Crystal, Space group, Case, Method, Remark, Result, lab value
α-Sn, Fd-3m, -, DFT-PBE, without LO-TO splitting, top optical phonon 176 cm-1, "Sn (diamond cubic (alpha-Sn), Fd-3m): highest zone-centre phonon 198 cm⁻¹ (film, 300 K, Raman spectroscopy)"
Cd2 S5 Se3 Zn6, P3m1, +0.5% biaxial strain parallel to (11-20), MACE-MPA-0 (machine-learned potential), -, volume 23 Å³/atom, -
N2 O1 Zr2, I4/mmm, -, vdW-DF, doubtful, hole mass (harmonic mean over directions) 0.684 m_e, -
Ca1 O6 Pb1 Sn1 Zr1, F-43m, -, DFT-PBEsol, doubtful, hole mass (harmonic mean over directions) 1.458 m_e, -
Al5 N8 Y3, Cmm2, -, DFT (LDA), -, volume 11 Å³/atom, -
Mo1 O6 W1, Pm, -3% biaxial strain parallel to (001), rVV10, -, "mean in-plane stress, positive in tension -9.351 GPa", -
Pb1 Si1 Sn1, Cm, -, PET-MAD-S 1.6 (machine-learned potential), -, lowest optical phonon at the zone centre (negative if imaginary) 33.17 cm⁻¹, -
Ge3 Si5 Ti8, P2/m, +3% biaxial strain parallel to (001), DFT-PBEsol, -, longest distance from Ti to its first shell of neighbours 3.083 Å; strain normal to the (001) plane -3.111 %, -
BaPbF4, P4/nmm, -, rev-vdW-DF2, -, volume 18 Å³/atom, -
WTi2SnS8, C2/m, "+2% uniaxial strain along [001], other dimensions held", MS2, -, density of states within about 0.4 eV of the Fermi level 0.367 states/eV per atom, -
Cl8 Sb1 Ta1, P2, -, PET-OMAD-S+D3(BJ) (machine-learned potential), without LO-TO splitting, top optical phonon 395 cm-1, -
Ga1 Nb1 O6 Sr2, P4/mmm, -, HSE06@PBE, -, theoretical band gap 2.8 eV, "Ga1 Nb1 O6 Sr2 (I4/m): band gap 3.8 eV (powder, diffuse reflectance)"
Co1 Ga5 In5 La2, I-4m2, -, DFT-PBE, -, lattice constant a 4.541 Å; lattice constant c 30.02 Å; density 6.756 g/cm³; mean distance to the nearest neighbour 2.778 Å; shortest distance from In to its first shell of neighbours 2.790 Å; longest distance from In to its first shell of neighbours 3.211 Å, -
Bi4 Ge1 Se8 Sn1, -, two-dimensional crystal, DFT-PBEsol, -, theoretical band gap 0.4 eV, -
Al1 N8 Sc6 Y1, Pm, -, DFT (LDA), -, theoretical band gap 0.0 eV, -
Na1 Nb1 O3, R3m, -1.5% biaxial strain parallel to (0001), DFT-PBE, doubtful, mean distance to the nearest neighbour 2.019 Å; shortest distance from O to its first shell of neighbours 1.887 Å, -